DFT results

| Formula | Symmetry | System | Theory | Remark | Calculated band gap [eV] | observed |
|---|---|---|---|---|---|---|
| HfSn2S4Se2 | C2/m | - | LDA | - | 0.26 | - |
| cubic barium calcium tungstate(110) slab | - | 11.8 Å slab | GGA-PBEsol | - | 2.83 | bulk Ba2CaWO6 (I4/m): optical gap = 3.6 eV (at room temperature, from the onset of optical absorption) |
| ordered Ga0.4Al0.6P(100) slab | C2 | 17.3 Å slab | LDA | - | 0.59 | - |
| ordered Ta0.2Nb0.8Mo(110) slab | P4/mmm | 6.8 Å slab | HSE | - | 0.00 | - |
| Ir5CoAl4 intermetallic | - | (110)-oriented slab, thickness ≈ 8 Å | PBEsol+DMFT | - | 0.00 | - |
| NiSeO3 (nickel selenite) | Pnma | - | BEEF-vdW | not the ground state | 0.93 | - |
| strontium lead fluoride (SrPb2F6) | Immm | (001) facet, 12.4 Å slab | HSE | - | 5.49 | - |
| Nb5WSn2 intermetallic | P-4m2 | - | PBEsol+DMFT | - | 0.00 | - |
| AuAg4 intermetallic | I4/mmm | (110) facet, 4.1 Å slab | HSE | - | 0.00 | - |
| tungsten nickel silicide (WNiSi) | Pnma | (001) facet, 6.9 Å slab | HISS | - | 0.00 | - |
| V2Mo2Al3 intermetallic | R-3m | (0001) facet, 18.4 Å slab | HSE | - | 0.00 | - |
| Ca4Sn2S3O5 | Pm | - | r²SCAN | - | 1.23 | - |